- orthorhombic CoGeMn: PET-OMat-S (machine-learned potential) volume 13 Å³ per atom
- Li10CuAgO8 (lithium copper silver oxide) in C2/m: DFT (r2SCAN) volume 10 Å³ per atom
- I6Pb5S2 in C2/m: r2SCAN+rVV10 volume 36 Å³ per atom; vs expt.: volume 35.26 Å³/atom (diffraction)
- Al2Br3P3Si2 in P31m: rev-vdW-DF2 volume 27 Å³ per atom
- ordered Ba0.5Sr0.5Mg6Zn4 in P-6m2: r2SCAN+SOC volume 21 Å³ per atom
- Ti3TaCo4Si4 in Pmm2: PET-OMat-S (machine-learned potential) volume 13 Å³ per atom
- ZrNb2N (zirconium niobium nitride) in P4/nmm: DFT-PBEsol volume 15 Å³ per atom
- Ti2MoC3 (titanium molybdenum carbide) in Pnma: DFT (r2SCAN) volume 10 Å³ per atom
- intermetallic SrCuBi in P6_3/mmc: DFT-PBEsol volume 27 Å³ per atom
- MgGaAlS3Se in P1: DFT (r2SCAN) volume 23 Å³ per atom
- Ag4Hg2SiGeS8 in Pm: hybrid DFT (HSE06) volume 23 Å³ per atom
- zircon-type HfO4Si: MACE-MPA-0 (machine-learned potential) volume 11 Å³ per atom; vs expt.: volume 10.73 Å³/atom (diffraction)
- RbBa2BiO5 in Immm: DFT-PBEsol volume 19 Å³ per atom
- Ba2BiSbO6 in R-3: vdW-DF-C09 volume 16 Å³ per atom; vs expt.: volume 15.66 Å³/atom (diffraction)
- CdBe2S3 (cadmium beryllium sulfide) in Cc: DFT-PBEsol volume 17 Å³ per atom
- Ti2Ru in Fmmm: MACE-MPA-0 (machine-learned potential) volume 15 Å³ per atom
- LiRhS2 (lithium rhodium sulfide) in P-3m1: SOGGA volume 15 Å³ per atom
- Hf8Co4SnSb3 (hafnium cobalt tin antimonide) in Cm: DFT-PBEsol volume 19 Å³ per atom
- LaPPd2Sb in P4/nmm: DFT (r2SCAN) volume 21 Å³ per atom
- Be3MgPo4 in P-43m: DFT-PBEsol volume 27 Å³ per atom
- MnFeB3 (manganese iron boride) in Cmcm: MACE-MPA-0 (machine-learned potential) volume 7 Å³ per atom
- S2ScTe in P2_1/m: r2SCAN+D3(BJ) volume 21 Å³ per atom
- LuPtP in P-6m2: r2SCAN+SOC volume 18 Å³ per atom
- Zr3MoRu2Si3 (zirconium molybdenum ruthenium silicide) in Amm2: DFT (r2SCAN) volume 16 Å³ per atom